{"formula": "BaCdOS", "sg": "P63mc", "xc": "PBEsol+D3", "calculated smallest direct gap [eV]": 1.789}
{"formula": "CdZn4Se2Te3", "sg": "R3m", "case": "under uniaxial strain of -1% in the [1-100] direction", "xc": "PBEsol", "remark": "doubtful: the gap is so narrow that the bands may be crossed or inverted", "calculated smallest direct gap [eV]": 0.127}
{"formula": "Ba2CdCaSe4", "sg": "P2/m", "case": "lattice fixed to that of Ba2SrCaSe4", "xc": "r2SCAN", "calculated smallest direct gap [eV]": 1.701}
{"formula": "MgZn2O3", "sg": "Cmc21", "xc": "DSH", "calculated smallest direct gap [eV]": 4.909, "observed": "MgZn2O3 (alloy, P63mc): band gap = 3.99 eV (film, optical transmission)"}
{"formula": "MgHg2Zn3S6", "sg": "P3m1", "case": "at 0.5 gigapascals", "xc": "evGW0@r²SCAN", "calculated smallest direct gap [eV]": 1.961}
{"formula": "RbLi2As", "sg": "R-3m", "case": "lattice fixed to that of RbLi2Sb", "xc": "HSE06", "calculated smallest direct gap [eV]": 1.036}
{"formula": "InAl3P3Sb", "sg": "P3m1", "xc": "HSE06", "calculated smallest direct gap [eV]": 1.060, "hole mass (harmonic mean over directions) [m_e]": 0.282}
{"formula": "In3AlSb4", "sg": "I-42m", "xc": "PBEsol", "remark": "doubtful: the gap is so narrow that the bands may be crossed or inverted", "calculated smallest direct gap [eV]": 0.081}
{"formula": "delafossite copper indium oxide", "case": "under uniaxial strain of -1.5% in the [11-20] direction", "xc": "HSE06", "calculated smallest direct gap [eV]": 2.651, "energy relative to the unstrained cell [meV/atom]": 1.473, "uniaxial stress, positive in tension [GPa]": -2.308}
{"formula": "Al2ZrO5", "sg": "Cmcm", "xc": "DSH", "calculated smallest direct gap [eV]": 8.407}
{"formula": "Cu2Al2S2TeSe", "sg": "P1", "xc": "r2SCAN", "calculated smallest direct gap [eV]": 1.579}
{"formula": "Mg2Cd3S5", "sg": "Imm2", "case": "biaxially strained by +1% in the (100) plane", "xc": "LDA", "calculated smallest direct gap [eV]": 1.683}
{"formula": "NaAg2InCl6", "sg": "R3", "case": "biaxially strained by -3% in the (0001) plane", "xc": "optB88-vdW", "calculated smallest direct gap [eV]": 1.727}
{"formula": "Cd4Zn3S6Se", "sg": "R3m", "xc": "r2SCAN", "calculated smallest direct gap [eV]": 1.202}
{"formula": "Cd3Sn3S4Se2", "sg": "P3m1", "xc": "HSE12s", "remark": "doubtful: the gap is so narrow that the bands may be crossed or inverted", "calculated smallest direct gap [eV]": 0.424}
{"formula": "Cd3Hg3Se5Te", "sg": "P3m1", "case": "-1% biaxial strain in the (10-10) plane", "xc": "HISS", "calculated smallest direct gap [eV]": 0.303, "energy relative to the unstrained cell [meV/atom]": 1.737, "mean in-plane stress, positive in tension [GPa]": -0.904}
{"formula": "HfNb3S6", "sg": "R-3", "xc": "LDA", "calculated smallest direct gap [eV]": 0.275}
{"formula": "Sb4SeTe5", "sg": "R-3m", "xc": "HSE06", "calculated smallest direct gap [eV]": 0.349}
{"formula": "SnCl3", "sg": "C2/m", "case": "at 2 gigapascals", "xc": "HSE06+D3", "remark": "doubtful: the cells may differ in a second way, such as a distortion that only some of them made, so their differences needn't come from the stated change", "calculated smallest direct gap [eV]": 3.750}
{"formula": "KNaTl2I4", "sg": "P2/m", "case": "-3% uniaxial strain along [100]", "xc": "GW (G₀W₀@r²SCAN)", "calculated smallest direct gap [eV]": 4.496}
{"formula": "6H-SiC", "sg": "P63mc", "case": "+1% biaxial strain in the (10-10) plane", "xc": "MGGAC", "calculated smallest direct gap [eV]": 3.859, "observed": "unstrained SiC (3C, F-43m): smallest direct gap = 6.0 eV (298 K)"}
{"formula": "Cs3Ag2Br", "sg": "P4/mmm", "xc": "HSE06", "calculated smallest direct gap [eV]": 1.250}
{"formula": "rubidium hexafluorobromate(V)", "sg": "R-3m", "xc": "r2SCAN", "calculated smallest direct gap [eV]": 4.223}
{"formula": "lithium niobite (LiNbO2)", "case": "under uniaxial strain of -3% in the [11-20] direction", "xc": "LDA", "calculated smallest direct gap [eV]": 1.452}
{"formula": "BaGaBO3F2", "sg": "P63/m", "case": "lattice fixed to that of BaAlBO3F2", "xc": "HSE03", "calculated smallest direct gap [eV]": 7.433}
{"formula": "half-Heusler ScRhTe", "xc": "optB88-vdW", "calculated smallest direct gap [eV]": 0.417}
{"formula": "Zn2SnGeN4", "sg": "I-4", "case": "under uniaxial strain of +1% in the [001] direction", "xc": "PBEsol+D3(BJ)", "calculated smallest direct gap [eV]": 0.926}
{"formula": "Sc2CuAgSe4", "sg": "Cm", "xc": "HSE06", "calculated smallest direct gap [eV]": 1.873}
{"formula": "Cd2HgBe2S5", "sg": "R3m", "xc": "vdW-DF-cx", "calculated smallest direct gap [eV]": 1.003}
{"formula": "SnPtO4", "sg": "P2/m", "xc": "r2SCAN", "remark": "doubtful", "calculated smallest direct gap [eV]": 0.232}
{"formula": "InGa3N4", "sg": "P3m1", "xc": "HSE06", "calculated smallest direct gap [eV]": 1.883, "observed": "In0.25Ga0.75N (alloy, wurtzite, P63mc): band gap = 2.71 eV (film, spectroscopic ellipsometry)"}
{"formula": "BaSrZnF6", "sg": "Imm2", "xc": "r²SCAN+rVV10", "calculated smallest direct gap [eV]": 5.607}